{"formula": "B2 tin telluride", "xc": "PET-OMAD-S (machine-learned potential)", "volume per atom [Å³ per atom]": 27.5, "measured": "SnTe (Fm-3m): volume 31.11 Å³/atom (diffraction)"}